First-principles data

LDA gives CoFe (Cmmm, no. 65) (+2.25% uniaxial strain parallel to [001]) a volume of 10.7 Å³/atom. In the lab, unstrained CoFe (Pm-3m) shows a volume of 11.66 Å³/atom (diffraction).